First-principles data

Compound	Space group	experiment	Functional	Calculated energy band gap [eV]
Cu2CdSiS4	Pmn21	band gap = 2.45 eV (wurtz-stannite, 300 K, indirect)	r2SCAN+rVV10	1.45
Rb3NaTe	Pm-3m	-	PBE	0.13
LaY4N5	R-3m	-	r2SCAN	0.54
vanadium trichloride	R-3	VCl3 (R-3): band gap = 2.08 eV (film, 1 layer, 4.3 K, scanning tunnelling spectroscopy)	r2SCAN+rVV10	0.66